DFT results

PrFe4P12 (Im-3) / revTPSS / shear modulus of a randomly oriented polycrystal 125 GPa / isotropic Young's modulus 300 GPa / isotropic Poisson ratio ν 0.201 / C11 350 GPa / C12 75.9 GPa / C13 75.9 GPa
spinel MgCr2O4 / rVV10 / V/N 10.6 Å^3/atom [experimental value: volume = 10.33 Å³/atom (diffraction)]
LiNiPO4 (Pnma) / revPBE+D3 (remark: D3 may have made this false) / V/N 9.8 Å^3/atom [experimental value: volume = 9.81 Å³/atom (diffraction)]
SrMgSnSe4 (Fdd2, #43) / revPBE+D3 / formation energy per atom -1.10 eV per atom